SOGGA predicts that BaCaScNbO₆ (#146) has a calculated band gap of 3.18 eV.
PET-MAD-S 1.6 (machine-learned potential) gives W₂CoIr (#51) (ε_biax = -1.5% in the (010) plane) an E_strain of 12.32 meV atom⁻¹ and an average in-plane stress (tensile positive) of -9.616 GPa.
r2SCAN predicts that CaSc₂Pt₃ (#123) (under uniaxial strain of +1.5% in the [001] direction) has a density of states within about 0.2 eV of the Fermi energy of 0.515 states/eV per atom, an E_strain of 1.159 meV atom⁻¹ and a stress along the uniaxial loading direction (positive for tension) of 1.374 GPa.
SevenNet-l3i5+D3(BJ) (machine-learned potential) gives HfGeSi₂O₈ (#119) a formation energy of -2.56 eV/atom.
In experiments on unstrained GeSe2 (amorphous), the optical gap is 2.1 eV (298 K). DD-r2SCANH predicts that GeSe2 (I-42d) (+0.8% biaxial strain in the (001) plane) has a calculated band gap of 2.98 eV.
PET-MAD-S 1.6 (machine-learned potential) predicts that Ge₂SnS₂Te (#139) has a formation energy of -0.08 eV/atom.
As measured, HgTe (zinc blende, F-43m) has a highest zone-centre phonon of 116 cm⁻¹ (film, 1.5 K, resonant Raman scattering). Stillinger-Weber (force field) predicts that wurtzite HgTe (P63mc) (remark: without LO-TO splitting) has a highest phonon wavenumber at q = 0 (without LO–TO splitting) of 171 cm^-1.
Measurements on Na2H11PO8 (Pmn21) find a = 7.19, b = 6.447, c = 9.23 Å (diffraction, on the paper's own axes). r2SCAN+D3(BJ) gives Na₂H₁₁PO₈ (#31) (under uniaxial strain of -1.5% in the [100] direction) a unit-cell parameter a of 6.957 angstrom, a unit-cell parameter b of 6.423 angstrom, a c lattice constant of 9.027 angstrom, a density ρ of 1.779 g/cm³, a mean NN distance of 1.214 angstrom and a minimum distance from H to its nearest neighbors of 0.976 angstrom.
PET-OMat-S (machine-learned potential) gives MoMnAs (#129) (remark: not the ground state) a cell volume per atom of 15.6 Å³/atom.
LDA predicts that Sr₃CaAu₆Ag₂ (#22) has a calculated band gap of 0.00 eV.
HSE06 predicts that Mg₂Pt₁₀As₃P (#5) (remark: doubtful: it relaxed to a cell whose proportions differ from the given one's by over 8%) has a calculated band gap of 0.00 eV.
PET-OMat-S (machine-learned potential) gives TiVCr₂N₄ (#47) a lowest Γ-point phonon frequency excluding acoustic modes (imaginary reported as negative) of -86.93 cm^-1.